Formula	Symmetry	Case	Functional	Remark	Result	measured
HfRhPtAu	Pmmm	-	HSE06	-	volume 16.1 Å³/atom	-
Ta2InC	R3m	-	r²SCAN	-	density 13.13 g/cm³; mean distance to the nearest neighbour 2.390 Å; lattice constant a 3.128 Å; lattice constant c 21.88 Å; mean distance from the Ta site to its 3 nearest neighbours 2.184 Å	-
wurtzite GeC	P63mc	-	PBEsol+SOC	doubtful: it includes the strain energy of another functional's geometry	energy relative to the R3m structure 2.66 meV/atom	-
SnSi11	P-4m2	-	HSEsol	-	calculated band gap 0.78 eV	-
Sn$_{2}$HfS$_{6}$	R-3, No. 148	-	rVV10	-	hole mass (harmonic mean over directions) 0.470 m_e; shear modulus (Hill average) 18.98 GPa; Young's modulus (Hill average) 48.29 GPa; elastic constant C11 108.0 GPa; elastic constant C12 35.05 GPa	-
Ni$_{2}$TaSi$_{2}$	I4/mmm, No. 139	-	PET-OMat-S (machine-learned potential)	-	volume 12.9 Å³/atom	-
TaMoS3Te	P3m1	-	OFR2	-	net magnetic moment 0.13 μB/atom	-
TiMgN$_{2}$	R-3m, No. 166	+3% biaxial strain in the (0001) plane	PET-OMAD-S (machine-learned potential)	-	energy relative to the unstrained cell 26.92 meV/atom; mean in-plane stress, positive in tension 14.14 GPa	-
Mg2PtAg	P4/mmm	-	WC	-	density of states within about 0.2 eV of the Fermi level 0.350 states/eV per atom; mean Fermi velocity 7.993 10⁵ m/s	-
Cd$_{3}$PbTeSSe$_{2}$	Cm, No. 8	on the lattice of PbZn3TeSSe2	GGA-PBEsol	-	lowest optical phonon at the zone centre (negative if imaginary) 10.63 cm⁻¹; long-wavelength refractive index (mean over directions) 3.257	-
La$_{2}$C	P4/mmm, No. 123	-	WC	-	formation energy 0.07 eV/atom	-
DyHBr$_{2}$	P6$_{3}$/mmc, No. 194	-	LDA	-	net magnetic moment 1.25 μB/atom	-
MoRbSeO$_{6}$	P312, No. 149	+3% uniaxial strain along [11-20], other dimensions held	GGA-PBEsol	-	density of states within about 0.2 eV of the Fermi level 0.194 states/eV per atom; energy relative to the unstrained cell 6.286 meV/atom; uniaxial stress, positive in tension 4.580 GPa	-
AlCd$_{2}$AuS$_{4}$	I-42m, No. 121	-	HSE06	doubtful	hole mass (harmonic mean over directions) 0.889 m_e	-
SrMg$_{2}$S$_{3}$	P-3m1, No. 164	-	WC	-	volume 20.6 Å³/atom	-
NiAg$_{2}$W	P4/mmm, No. 123	-	r²SCAN	-	formation energy 0.84 eV/atom	-
MoW$_{2}$Ta	Immm, No. 71	at 4 GPa	HISS	-	calculated band gap 0.00 eV	-
In$_{3}$Al$_{4}$P$_{4}$Bi$_{3}$	R3m, No. 160	-	r2SCAN+SOC	-	calculated band gap 0.00 eV	-
D022 TaAl3	I4/mmm	+2% biaxial strain in the (001) plane	BEEF-vdW	-	volume 16.4 Å³/atom	unstrained TaAl3 (I4/mmm): volume = 15.75 Å³/atom (293 K, diffraction)
SrO$_{3}$	Aea2, No. 41	at 5 GPa	HSE06+BSE	-	binding energy of the lowest direct exciton 2.274 eV	-
PtTa	P4/nmm, No. 129	+1.5% biaxial strain in the (100) plane	EAM (force field)	-	energy relative to the unstrained cell 2.457 meV/atom; mean in-plane stress, positive in tension 1.474 GPa	-
BiCd$_{3}$I$_{3}$	Pm, No. 6	-	LDA	-	volume 38.4 Å³/atom	-
NiGeO$_{3}$	R3c, No. 161	-	HSE06	not the ground state; without LO-TO splitting	highest zone-center phonon frequency 755 cm-1	-
SrAuSi	P-6m2	-	HSE06	-	volume 24.6 Å³/atom	-